Simulation summary

crystal & symmetry & system & theory & remark & result & measured \\
\hline
Sn$_4$SO$_7$ & R3 & - & DFT-HSE06 & - & computed minimum direct band gap 1.653 eV; median energy of optical transitions 8.199 eV & - \\
Mo$_2$Au & I4/mmm & under 20 GPa & LAK & - & mean density of states in a window of roughly ±0.2 eV centred on E$_F$ 0.605 states/eV per atom; average Fermi velocity 6.176 10⁵ m/s & - \\
TaCo$_5$Zn$_4$ & P4/mmm & - & DFT-r2SCAN & - & mean atomic volume 12.4 Å³ per atom & - \\
YIrGe$_2$ & Cmcm & under 3 GPa & HSEsol & - & computed E$_{gap}$ 0.00 eV & - \\
Ti$_3$Pt & Pm$\bar{3}$m & - & DFT-PBEsol & without LO-TO splitting & highest optical phonon frequency at Γ 294 1/cm & - \\
La2Cu6In & P-3m1 & on the lattice of La2Cu6Al & DFT-PBEsol & - & mean density of states in a window of roughly ±0.2 eV centred on E$_F$ 0.524 states/eV per atom & - \\
Cr3NiP4 & Cc & - & DFT-r2SCAN & - & magnetization M 0.51 μ_B/atom & - \\
VW$_2$AlC$_2$ & P6$_3$/mmc & - & LAK & - & computed E$_{gap}$ 0.00 eV & - \\
Ta3NbRu4 & I4/mmm & +1.6% uniaxial strain along [110] & PET-MAD-S 1.6 (machine-learned potential) & - & strain energy per atom 1.851 meV/atom; uniaxial tensile stress (negative in compression) 1.967 GPa & - \\
C$_2$H$_4$S$_2$ & Pna2$_1$ & - & DFT (LDA) & - & computed E$_{gap}$ 1.92 eV & - \\
CaPb$_2$SnTe$_3$S & Pm & - & Hartree-Fock & - & computed minimum direct band gap 5.058 eV & - \\
Ba$_2$CoCuN$_2$ & Pmmm & - & PBEsol+DMFT & - & maximum PM-phase persistent d-shell moment 1.763 μB; maximum instantaneous local moment of a d shell 2.007 μB & - \\
Zn$_2$SbTi$_3$O$_8$ & R$\bar{3}$m & +2% (10$\bar{1}$0) biaxial strain & DFT-PBEsol & - & mean atomic volume 11.6 Å³ per atom & - \\
CBr3F3Ge & C2/m & at 1 GPa & DFT (LDA) & - & computed minimum direct band gap 3.223 eV & - \\
Cs2Ge2Se5 & P21/c & - & DFT-r2SCAN & - & conduction-band effective mass 0.51 m₀ & - \\
La2ScInO6 & C2/m & - & DFT-r2SCAN & - & mean atomic volume 13.7 Å³ per atom & - \\
Nb$_3$W$_4$Mo & P4/mmm & - & DFT (LDA) & - & mean density of states in a window of roughly ±0.4 eV centred on E$_F$ 0.533 states/eV per atom & - \\
Ti$_2$FeCo$_9$ & P4/mmm & - & DFT-r2SCAN & doubtful & mean density of states in a window of roughly ±0.4 eV centred on E$_F$ 0.719 states/eV per atom; electron spin polarization in an energy window around E$_F$ -75.14 %; Voigt–Reuss–Hill shear modulus 73.41 GPa; E$_{VRH}$ 196.0 GPa; stiffness matrix element C11 232.8 GPa; stiffness matrix element C12 168.5 GPa & - \\
Co$_2$Ag$_3$Al$_2$ & C2/m & -0.8% (001) biaxial strain & DFT-PBEsol & - & mean density of states in a window of roughly ±0.2 eV centred on E$_F$ 0.648 states/eV per atom; strain energy per atom 0.607 meV/atom; ⟨σ$_∥$⟩ (tension positive) -0.865 GPa & - \\
stannous selenide & P6$_3$/mmc & - & HSE12s & - & computed E$_{gap}$ 0.00 eV & SnSe (orthorhombic GeS type, Pnma): band gap 0.9 eV \\
CuNbO$_3$ & P2$_1$/c & +2% biaxial strain parallel to (001), zero out-of-plane strain & DFT-PBEsol & - & computed E$_{gap}$ 0.84 eV & unstrained CuNbO3 (C2/m): band gap 1.89 eV (powder, diffuse reflectance) \\
C$_4$H$_6$O$_4$ & P2$_1$/c & - & r²SCAN+D3(BJ) & - & formation energy from the elements -0.61 eV/atom & - \\
Hf3Zr3PtSb2 & P-62m & - & DFT-HSE06 & - & computed E$_{gap}$ 0.00 eV & - \\
oxygen & P4$_2$/mnm & under 4 GPa & rev-vdW-DF2 & - & maximum site-projected spin moment 0.810 μB & - \\